{"formula": "Mg2CuAlTe4", "sg": "I-42m", "xc": "DFT-PBEsol", "elastic constant C13 [GPa]": 38.23, "elastic constant C33 [GPa]": 62.89, "elastic constant C44 [GPa]": 19.87, "Poisson's ratio (Hill average)": 0.341, "longitudinal speed of sound in a polycrystal [km/s]": 3.855, "transverse speed of sound in a polycrystal [km/s]": 1.893}
{"formula": "Hg3 Mg1 Se1 Te3", "sg": "P3m1", "xc": "DFT-PBEsol", "remark": "doubtful", "volume [Å³/atom]": 32.9}
{"formula": "palladium antimonide (Pd7Sb)", "sg": "Fm-3m", "xc": "PET-OMat-S (machine-learned potential)", "shear modulus (Hill average) [GPa]": 37.89, "Young's modulus (Hill average) [GPa]": 104.8, "elastic constant C11 [GPa]": 174.9, "elastic constant C12 [GPa]": 136.4, "elastic constant C44 [GPa]": 59.44, "Poisson's ratio (Hill average)": 0.383}
{"formula": "I1 Lu1 O1", "sg": "P4/nmm", "xc": "HSE06+D3(BJ)", "computed band gap [eV]": 4.20}
{"formula": "Ge3 Pt5 Si5 W2", "sg": "R3m", "xc": "DFT-PBEsol", "volume [Å³/atom]": 15.3}
{"formula": "zirconium titanium selenide (ZrTi3Se12)", "sg": "Cm", "case": "+0.5% [100] uniaxial strain", "xc": "HSE06+D3", "volume [Å³/atom]": 22.4}
{"formula": "F3 I1", "sg": "P-1", "xc": "DFT-r2SCAN", "remark": "doubtful: it includes the strain energy of another functional's geometry", "formation energy [eV/atom]": -1.49}
{"formula": "C15H7Cl2N4O2", "sg": "P21/c", "xc": "PET-MAD-S 1.6+D3(BJ) (machine-learned potential)", "lowest optical phonon at the zone centre (negative if imaginary) [cm⁻¹]": 22.74}
{"formula": "potassium cadmium chloride (K2CdCl4)", "sg": "C2/m", "xc": "DFT-PBEsol", "static dielectric constant": 7.9}
{"formula": "AgCN", "sg": "R3m", "case": "+0.5% biaxial strain in the (11-20) plane", "xc": "HSE06+D3", "mean electron effective mass [m_e]": 0.67}
{"formula": "tantalum niobium carbide (Ta2Nb2C5)", "sg": "Cm", "case": "under biaxial strain of -2.4% in the (001) plane", "xc": "DFT-r2SCAN", "lattice constant a [Å]": 9.744, "lattice constant b [Å]": 4.276, "lattice constant c [Å]": 7.055, "density [g/cm³]": 9.546, "mean distance to the nearest neighbour [Å]": 2.140, "shortest distance from C to its first shell of neighbours [Å]": 2.133}
{"formula": "O10 Rh1 Si4", "sg": "P4/ncc", "xc": "BEEF-vdW", "net magnetic moment [μB/atom]": 0.20}
{"formula": "Ag3 O4 P1", "sg": "P-43m", "xc": "DFT-r2SCAN", "volume [Å³/atom]": 14.3, "measured": "Ag3 O4 P1 (P-43n): volume = 13.68 Å³/atom (diffraction)"}
{"formula": "Ti2CuAl2", "sg": "I4mm", "case": "-1% biaxial strain in the (001) plane", "xc": "vdW-DF3-opt1", "density of states within about 0.2 eV of the Fermi level [states/eV per atom]": 0.676}
{"formula": "lutetium hafnium titanium nitride (LuHfTi2N4)", "sg": "P2/m", "xc": "WC", "remark": "doubtful: it includes the strain energy of another functional's geometry", "formation energy [eV/atom]": -2.13}
{"formula": "Co-Rh-Al compound Co3RhAl4", "sg": "Im-3m", "xc": "DFT-PBEsol", "volume [Å³/atom]": 11.8}